Computed values

DFT-r2SCAN gives Bi<sub>2</sub>O<sub>2</sub>Se [I4/mmm] (r2SCAN-D4 optimized structure) a high-frequency dielectric constant of 10.9. In experiments on it, the electronic permittivity is 13.3 (single crystal, in the basal plane, infrared reflectivity fit).